DFT results

compound  symmetry  system  method  remark  result  expt.
PdHgIn4  P4/mmm, No. 123  -  DFT-r2SCAN  -  wavenumber of the lowest-lying optical phonon at the Brillouin zone centre (negative if imaginary) 52.14 1/cm  -
ordered Cs1.5Li0.5PdH2  Amm2, No. 38  -  vdW-DF3-opt1  -  E_f -0.24 eV/atom  -
TaS2 (tantalum disulfide)  Fmm2, No. 42  in the CrS2 lattice  r2SCAN+D3(BJ)  -  mean density of states in a window of roughly ±0.2 eV centred on EF 0.770 states/eV per atom; Fermi-surface average of vF 2.804 10⁵ m/s  -
Sc3Hf2ZrRu3Ir3  Imm2, No. 44  biaxially strained by -0.75% in the (010) plane  MACE-MPA-0 (machine-learned potential)  -  strain energy 1.871 meV/atom; half-trace of the in-plane stress tensor (compression negative) -2.383 GPa  -
Fe2B (diiron boride)  I4/mcm, No. 140  ferromagnetic alignment  DFT-PBEsol  -  average volume per atom 8.6 Å^3/atom  Fe2B (I4/mcm): volume 9.24 Å³/atom (diffraction)
CaGaNO  Pca21, No. 29  -  SevenNet-l3i5 (machine-learned potential)  -  average volume per atom 14.3 Å^3/atom  -
GdLiS2  R-3m, No. 166  -  MACE-MPA-0 (machine-learned potential)  -  average volume per atom 20.9 Å^3/atom  -
LuNi3Si2  P6/mmm, No. 191  -  BEEF-vdW  -  mean density of states in a window of roughly ±0.2 eV centred on EF 0.673 states/eV per atom  -
CoFe3N4  Amm2, No. 38  -  PBEsol+DMFT  -  highest long-lived on-site d-electron moment in the paramagnetic (PM) phase 0.291 μ_B; largest unscreened (instantaneous) d-shell local moment 1.855 μ_B; QP mass enhancement 1.413  -
ordered ZnS0.5Se0.5  R3m, No. 160  under 1.5 GPa  DFT-r2SCAN  -  harmonic mean of the directional hole effective masses 0.335 m_e  -
CrPt3As2  Ibam, No. 72  -  DFT-HSE06  not the ground state  calculated band gap Eg 0.00 eV  -
ordered Cd0.75Zn0.25Se0.5Te0.5  R3m, No. 160  -  DFT (LDA)  -  calculated band gap Eg 0.22 eV  -
Sc6InGaN8  C2  -  DFT-r2SCAN  -  average volume per atom 11.4 Å^3/atom  -
Zn3STe2  C222, No. 21  biaxially strained by -1.5% in the (001) plane  MACE-MPA-0 (machine-learned potential)  -  average volume per atom 23.3 Å^3/atom  -
Be3Zn3S4Te2  P3m1, No. 156  (0001) in-plane biaxial strain of +1.5%, no out-of-plane cell relaxation  r2SCANh  -  calculated direct gap Eg,dir 2.368 eV  -
TaV3Co4Ge4  Pm, No. 6  -  DFT-PBEsol  -  mean density of states in a window of roughly ±0.4 eV centred on EF 0.822 states/eV per atom  -
BaGd2S3  C2/m  -  DFT-PBEsol  -  E_f -2.18 eV/atom  -
Hf2ZrVO8  P-42m, No. 111  -  DFT-PBEsol  doubtful: two programs disagree under PBEsol  R at 589 nm 17.44 %; refractive index at a wavelength of 589 nm 2.434; k at 193 nm 1.389  -
BaIrGeO6  P312, No. 149  -  N12  -  mean density of states in a window of roughly ±0.2 eV centred on EF 0.440 states/eV per atom; spin polarization ratio near the Fermi energy 45.13 %; largest single-site spin moment (m_max) 1.251 μ_B  -
Hg3Se2Te  P31m, No. 157  -  PET-OMAD-S (machine-learned potential)  -  E_f -0.17 eV/atom  -
Cd5S4Se  I4/m  -2% uniaxial strain along [001]  DFT-HSE06  -  calculated band gap Eg 0.90 eV  -
CF5NS2  P-1, No. 2  under 4.5 GPa  r2SCAN+D3(BJ)  -  average volume per atom 11.9 Å^3/atom  CF5NS2 (P-1) at ambient pressure: volume 15.72 Å³/atom (diffraction)
Cu4Ag3Sn3  P3m1, No. 156  in the Cu4In3Sn3 lattice  DFT-r2SCAN  -  mean NN distance 2.614 Å; average Ag-site bond length (10 nearest neighbors) 2.982 Å  -
Cu2CdIn2Se5  Cm, No. 8  biaxially strained by -0.8% in the (001) plane  SevenNet-l3i5 (machine-learned potential)  -  strain energy 0.614 meV/atom; half-trace of the in-plane stress tensor (compression negative) -0.469 GPa  -
Pt2Ni3Al5  C2/m, No. 12  biaxially strained by +3% in the (001) plane  DFT-HSE06  -  calculated band gap Eg 0.00 eV  -
Ba2LaTaO6  C2/m, No. 12  +1% uniaxial deformation along [100]  DFT-PBEsol  doubtful  harmonic mean of the directional hole effective masses 1.500 m_e  -
K2LiP  Cmcm, No. 63  -  PET-MAD-S 1.6 (machine-learned potential)  -  average volume per atom 28.3 Å^3/atom  -
VRh  Cmmm, No. 65  biaxially strained by -3% in the (001) plane  DFT-r2SCAN  -  longest Rh bond length in the first coordination shell 2.872 Å; εzz (z normal to the (001) plane) 2.767 %  -
Mn4CuAgGa2  Pm, No. 6  -  PET-OMat-S (machine-learned potential)  -  E_f 0.02 eV/atom  -
Sr4Rh2Au2CN  I4/mmm, No. 139  -  DFT-HSE06  -  calculated band gap Eg 0.00 eV  -
Ba3CaHf2O8  P-3m1  -  GW (G₀W₀@HSE06)  -  calculated direct gap Eg,dir 5.776 eV  -
Ti6IrCo  I4/mmm  -  DFT-PBEsol  -  unit cell dimension a 4.248 Å; unit cell dimension c 13.28 Å; crystal density 7.465 g/cm³; mean NN distance 2.654 Å; smallest first-neighbour distance of titanium 2.612 Å; longest Ti bond length in the first coordination shell 3.322 Å  -